DFT results

crystal & space group & system & observed & functional & result \\
\hline
Ni3Zn3Ga & R-3m & Si substituting for Ga, 1 in 4 & - & r²SCAN & a 7.941 Å; lattice constant c 4.936 Å; average bond length at the dopant site (6 nearest neighbors) 2.361 Å; relative change in volume per atom -0.634 % \\
Cu2ZnSiS4 & Pmn21 & Ti substituting for Si, 1 in 4 & - & HSE06 & a 7.408 Å; lattice constant b 6.492 Å; lattice constant c 6.177 Å; average bond length at the dopant site (4 nearest neighbors) 2.270 Å; relative change in volume per atom 1.318 % \\
BiSbSc$_{2}$Te$_{6}$ & P1 & - & - & r2SCAN+D3(BJ) & a 4.233 Å; lattice constant b 4.234 Å; lattice constant c 20.87 Å \\
LaRh2GaGe & I4mm & Al substituting for Ga, 1 in 5 & - & r²SCAN & a 4.246 Å; lattice constant c 10.43 Å; average bond length at the dopant site (5 nearest neighbors) 2.500 Å; relative change in volume per atom 0.046 % \\
MgLa2O4 & Cmce & - & - & HSE06 & a 5.503 Å; lattice constant b 12.41 Å; lattice constant c 5.612 Å; mass per unit volume 6.345 g/cm³; mean NN distance 2.150 Å; smallest interatomic separation 1.974 Å \\
chalcopyrite AlCuSe$_{2}$ & - & - & a = 5.602, c = 10.95 Å (chalcopyrite) & HSE06 & a 5.637 Å; lattice constant c 11.04 Å \\
A15 V3Au & Pm-3n & Ge substituting for Au, 1 in 8 & - & r²SCAN & a 4.827 Å; average bond length at the dopant site (12 nearest neighbors) 2.623 Å; relative change in volume per atom -0.835 % \\
BaLa$_{2}$S$_{4}$ & I$\bar{4}$2d & rubidium at the barium position, 1 in 4 & - & r²SCAN & a 8.957 Å; lattice constant c 8.985 Å; average bond length at the dopant site (8 nearest neighbors) 3.246 Å; relative change in volume per atom 0.064 % \\
BiIn2SbTe6 & Cm & - & - & rVV10 & a 7.647 Å; lattice constant b 4.406 Å; lattice constant c 20.24 Å \\
Al$_{3}$Cu$_{3}$Pt$_{4}$ & P3m1 & - & - & r²SCAN & a 4.166 Å; lattice constant c 10.25 Å; mass per unit volume 11.34 g/cm³; mean NN distance 2.487 Å; smallest interatomic separation 2.456 Å \\
In$_{5}$Pt & C2/m & - & - & PBEsol & a 9.922 Å; lattice constant b 9.934 Å; lattice constant c 7.415 Å \\
TiAl2Br8 & C2/c & - & - & r2SCAN+D3(BJ) & a 18.17 Å; lattice constant b 7.940 Å; lattice constant c 12.45 Å \\
AlB4N5 & Imm2 & P substituting for N (next to 3 B), 1 in 25 & - & HSE06 & a 2.676 Å; lattice constant b 13.51 Å; lattice constant c 3.799 Å; average bond length at the dopant site (3 nearest neighbors) 1.823 Å; relative change in volume per atom 3.615 % \\
L12 Al$_{3}$Yb & - & - & a = 4.2 Å (AuCu3 type), density 5.683 g/cm³ (X-ray density) & r²SCAN & a 4.197 Å; mass per unit volume 5.704 g/cm³; mean NN distance 2.968 Å; smallest interatomic separation 2.968 Å \\
InRh$_{2}$U$_{2}$ & P4/mbm & - & a = 7.553 Å (X-ray diffraction) & PBEsol & a 7.540 Å; lattice constant c 3.478 Å \\
Ge2N2O & Cmc21 & Pt substituting for Ge, 1 in 12 & - & r²SCAN & a 9.406 Å; lattice constant b 5.795 Å; lattice constant c 5.115 Å; average bond length at the dopant site (4 nearest neighbors) 1.977 Å; relative change in volume per atom 0.837 % \\
As$_{2}$Cd & I4$_{1}$22 & tantalum at the cadmium position, 1 in 8 & - & r²SCAN & a 8.060 Å; lattice constant c 4.624 Å; average bond length at the dopant site (4 nearest neighbors) 2.581 Å; relative change in volume per atom -1.569 % \\
AuCuNi$_{2}$Sn$_{4}$ & P$\bar{3}$m1 & zinc at the tin position (next to 3 Cu and 3 Ni), 1 in 16 & - & r²SCAN & a 4.064 Å; lattice constant c 10.32 Å; average bond length at the dopant site (6 nearest neighbors) 2.632 Å; relative change in volume per atom -0.966 % \\
Mg$_{2}$O$_{4}$Si & Cmc2$_{1}$ & cobalt at the magnesium position (6-fold site), 5% Co & - & HSE06 & a 2.759 Å; lattice constant b 9.388 Å; lattice constant c 9.358 Å; average bond length at the dopant site (6 nearest neighbors) 2.080 Å; relative change in volume per atom 0.150 % \\
Bi$_{3}$SbSc$_{4}$ & P2/c & - & - & r²SCAN & a 7.327 Å; lattice constant b 8.445 Å; lattice constant c 7.325 Å; ∠(a, c) of the conventional cell 109.5 ° \\
C$_{2}$Hf$_{2}$N$_{3}$Ti$_{3}$ & C2 & - & - & r²SCAN & a 5.383 Å; lattice constant b 15.64 Å; lattice constant c 3.134 Å \\
L12 AuCu$_{3}$ & - & aluminum at the copper position, 1 in 24 & - & r²SCAN & a 3.742 Å; average bond length at the dopant site (12 nearest neighbors) 2.656 Å; relative change in volume per atom 0.451 % \\
Pb6STe5 & P-1 & - & - & r²SCAN & a 4.557 Å; lattice constant b 7.887 Å; lattice constant c 12.04 Å \\
InLaRu & P$\bar{6}$2m & - & - & r²SCAN & a 7.496 Å; lattice constant c 4.242 Å; mass per unit volume 8.561 g/cm³; mean NN distance 2.921 Å; smallest interatomic separation 2.804 Å \\
ordered W$_{0.5}$Mo$_{0.5}$S$_{2}$ & - & scandium at the molybdenum position in a sheet, 1 in 6 & - & r²SCAN & a 3.225 Å; lattice constant b 5.587 Å; z$_{max}$ − z$_{min}$ of the atomic positions 3.104 Å; average bond length at the dopant site (6 nearest neighbors) 2.528 Å; ΔA$_{atom}$/A$_{atom}$ 2.640 % \\
N$_{8}$Sc$_{7}$Y & P4/mmm & oxygen at the nitrogen position (site 2 of 5), 6.25% O & - & r²SCAN & a 3.218 Å; lattice constant c 18.23 Å; average bond length at the dopant site (6 nearest neighbors) 2.287 Å; relative change in volume per atom -0.359 % \\
Ag$_{2}$Al$_{2}$S$_{3}$Se & C2 & chlorine at the sulfur position (site 1 of 2), 1 in 12 & - & r²SCAN & a 11.93 Å; lattice constant b 5.799 Å; lattice constant c 5.925 Å; average bond length at the dopant site (4 nearest neighbors) 2.997 Å; relative change in volume per atom 2.210 % \\
marcasite-type N$_{2}$Ru & - & carbon at the nitrogen position, 6.25% C & - & r²SCAN & a 4.065 Å; lattice constant b 4.884 Å; lattice constant c 2.734 Å; mean dopant–nearest-neighbour distance 1.296 Å; relative change in volume per atom 0.704 % \\
HgPb$_{2}$Sr$_{4}$ & R$\bar{3}$m & germanium at the lead position, 1 in 8 & - & r²SCAN & a 5.686 Å; lattice constant c 27.84 Å; average bond length at the dopant site (8 nearest neighbors) 3.387 Å; relative change in volume per atom -1.635 % \\
AgPt$_{2}$Sc & I4/mmm & zirconium at the scandium position, 1 in 8 & - & r²SCAN & a 4.120 Å; lattice constant c 7.785 Å; average bond length at the dopant site (12 nearest neighbors) 2.866 Å; relative change in volume per atom 0.277 % \\
Fe$_{3}$NiTi$_{4}$ & Pmmm & zirconium at the titanium position (next to 8 Fe), 1 in 16 & - & r²SCAN & a 2.968 Å; lattice constant b 4.195 Å; lattice constant c 8.370 Å; average bond length at the dopant site (8 nearest neighbors) 2.617 Å; relative change in volume per atom 1.509 % \\
AlIrW$_{6}$ & Pm$\bar{3}$ & mercury at the aluminum position, 1 in 4 & - & r²SCAN & a 5.006 Å; average bond length at the dopant site (12 nearest neighbors) 2.878 Å; relative change in volume per atom 0.986 % \\